Crystal; Symmetry; experiment; Functional; Atomic volume [A^3/atom]
ThOsSi3; I4mm; -; r2SCAN; 17.9
YTiGe; I4/mmm; volume 20.85 Å³/atom (diffraction); PBE; 21.2
FeCrS3; C2/m; -; r2SCAN; 18.5
lithium manganese(III) oxide (LiMnO2); C2/c; LiMnO2 (Pmmn): volume 9.26 Å³/atom (diffraction); r2SCAN; 9.1